Simulation summary

Formula	Symmetry	System	measured	Theory	Result
monoclinic Cu1 Nb1 O3	P2₁/c	ε_biax = +2% in the (001) plane	-	r2SCAN meta-GGA	median energy of optical transitions 3.305 eV; total energy per atom referenced to zero strain 5.699 meV atom⁻¹; mean in-plane stress (negative in compression) 4.160 GPa
rhombohedral Ni2 Si2 Ti1 Zr1	R3m	-	-	HSE06 hybrid DFT	calculated band gap Eg 1.01 eV
rhombohedral B3 In4 P6 Sb1	R3m	-	-	PET-OMat-S (machine-learned potential)	V/N 20.8 Å³ per atom
Ta4IrMg3	Pmmm	-	-	r2SCAN meta-GGA	DOS within ~0.2 eV of EF 0.718 states/eV per atom
tetragonal C4 Ti5	I4/m	-	-	MACE-MPA-0 (machine-learned potential)	Hill-averaged shear modulus GH 157.3 GPa; Hill Young's modulus EH 384.2 GPa; elastic stiffness c11 436.9 GPa; elastic stiffness c12 119.2 GPa; elastic stiffness c13 114.4 GPa; elastic stiffness c33 503.4 GPa
tetragonal Pd2 Pt1 Yb1	P4/mmm	ε_biax = +0.8% in the (001) plane	-	r2SCAN meta-GGA	a-axis lattice constant 4.136 angstrom; ρ 14.18 g/cm^3; distance from Yb to its farthest first-shell neighbor 2.924 angstrom; strain perpendicular to the (001) plane -0.965 %
orthorhombic Cu2 Ga1 Mn1 Se4	Fmm2	-	-	HSE06 hybrid DFT	highest spin magnetic moment among all atomic sites 4.315 μB
ZrTaNbReS8	Cm	-	-	r2SCAN+D3(BJ)	E_form -1.20 eV per atom
zincblende tantalum mononitride	-	-	-	r2SCAN meta-GGA	DOS within ~0.2 eV of EF 0.625 states/eV per atom; ⟨vF⟩ 4.098 10⁵ m/s; ΔE relative to the WC-type structure 510.0 meV atom⁻¹
SrCuO2	Cmcm	+1% uniaxial strain along [010]	SrCuO2 (orthorhombic zigzag-chain, Cmcm): a = 3.577, b = 16.342, c = 3.918 Å (single crystal, Cmcm setting, on the paper's own axes); unstrained SrCuO2 (Cmcm): density 5.32 g/cm³ (single crystal, X-ray density)	r2SCAN meta-GGA	a-axis lattice constant 3.376 angstrom; b 11.41 angstrom; unit cell dimension c 5.612 angstrom; ρ 5.627 g/cm^3; average nearest-neighbour interatomic distance 2.105 angstrom; smallest first-neighbour distance of oxygen 1.936 angstrom
rhombohedral Bi1 Na2 S6 Ta1	R3̄	-	-	DFT (PBEsol)	E_form -0.57 eV per atom
monoclinic C6 N6 S3	P2₁	-	-	DFT-LDA	orientationally averaged effective hole mass (harmonic average) 3.124 m₀
cubic Ag1 Al1 Li1 Sc1	F4̄3m	-	-	DFT (PBEsol)	E_form -0.37 eV per atom
Nb2Mo5	C2/m	+3% biaxial strain in the (001) plane	-	HISS	DOS within ~0.2 eV of EF 0.418 states/eV per atom; total energy per atom referenced to zero strain 40.31 meV atom⁻¹; mean in-plane stress (negative in compression) 12.66 GPa
Cu3AsS4	I-42m	at 6 GPa	-	DFT-LDA	DOS within ~0.2 eV of EF 0.071 states/eV per atom
hexagonal Cu2 Sn1 Zr1	P6₃/mmc	-	-	LAK	DOS within ~0.2 eV of EF 0.207 states/eV per atom
monoclinic Cu1 O2 Sn1	C2/m	ε_biax = -4.5% in the (010) plane	-	HSE06+D3(BJ)	highest spin magnetic moment among all atomic sites 0.701 μB
NaLiMgZrSe4	P2/m	-0.5% uniaxial strain along [100]	-	HSE06 hybrid DFT	a-axis lattice constant 6.679 angstrom; b 3.899 angstrom; unit cell dimension c 7.061 angstrom; ρ 4.399 g/cm^3; average nearest-neighbour interatomic distance 2.736 angstrom; smallest first-neighbour distance of zirconium 2.674 angstrom
In5GaP4Sb2	Pmm2	-1.6% biaxial strain in the (010) plane	-	PBEsol+D3(BJ)	calculated band gap Eg 0.00 eV
tetragonal Ni3 Ti1	I4/mmm	-	-	r2SCAN meta-GGA	DOS within ~0.2 eV of EF 0.711 states/eV per atom; ⟨vF⟩ 2.416 10⁵ m/s; energy relative to the P63/mmc phase 65.04 meV atom⁻¹
Li2Se	Pn-3m	-	-	HSE06 hybrid DFT	calculated direct gap Eg,dir 3.679 eV; orientationally averaged effective hole mass (harmonic average) 2.853 m₀
trigonal As1 Br2 La2	P3̄m1	in the unit cell of La₂PBr₂	-	r2SCAN+D3(BJ)	DOS within ~0.2 eV of EF 0.327 states/eV per atom
orthorhombic C1 Cr2 N1	Ama2	-	-	TPSS	DOS within ~0.4 eV of EF 0.526 states/eV per atom
orthorhombic Ag2 Ge1 Hg1 Se4	Pmn2₁	ε_biax = -1% in the (001) plane	-	DFT (PBEsol)	total energy per atom referenced to zero strain 1.294 meV atom⁻¹; mean in-plane stress (negative in compression) -0.758 GPa
trigonal Co3 Pd2 Pt3	P3m1	-	-	PBEsol+DMFT	calculated band gap Eg 0.00 eV
tetragonal Mn1 Ni6 Sn1	P4/mmm	-	-	SevenNet-l3i5 (machine-learned potential)	E_form -0.17 eV per atom
tetragonal xenon difluoride (XeF₂)	I4/mmm	-	formation enthalpy -163 kJ/mol (solid, 298 K)	r2SCAN+D3(BJ)	E_form -0.61 eV per atom
rhombohedral Ge2 O6 Sr1 Zn1	R3̄	-	-	DSH	calculated direct gap Eg,dir 7.076 eV
rhombohedral Al7 Cd2 Y3	R3̄m	-	-	PET-MAD-S 1.6 (machine-learned potential)	lowest zone-center optical phonon frequency (negative if imaginary) 68.24 1/cm
orthorhombic Rh3 Zn1	Imm2	ε_biax = -1.5% in the (100) plane	-	DFT (PBEsol)	V/N 13.2 Å³ per atom
Nb7Co6	R-3m	at 12 GPa	-	PET-OMAD-S (machine-learned potential)	V/N 13.1 Å³ per atom
monoclinic C1 Mo1 Sn2 W1 Y2	Cm	-	-	r2SCAN meta-GGA	V/N 20.4 Å³ per atom